DFT results

DFT (PBE) run on cubic KTaO3, ε_[111] = -3%, uniaxial finished: average high-frequency dielectric constant = 5.487, isotropically averaged refractive index n(λ → ∞) = 2.342, extraordinary minus ordinary refractive index = -0.032 [expt.: unstrained KTaO3 (Pm-3m): electronic permittivity = 4.592, refractive index = 2.152 (single crystal, refractive index at 1539 nm)]